Compound & Space group & Method & Volume [Å³/atom] & measured \\
\hline
VS & P6$_{3}$/mmc & r²SCAN & 15.7 & volume 14.21 Å³/atom (diffraction) \\
InAsS$_{4}$ & I$\bar{4}$ & r²SCAN+rVV10 & 25.3 & - \\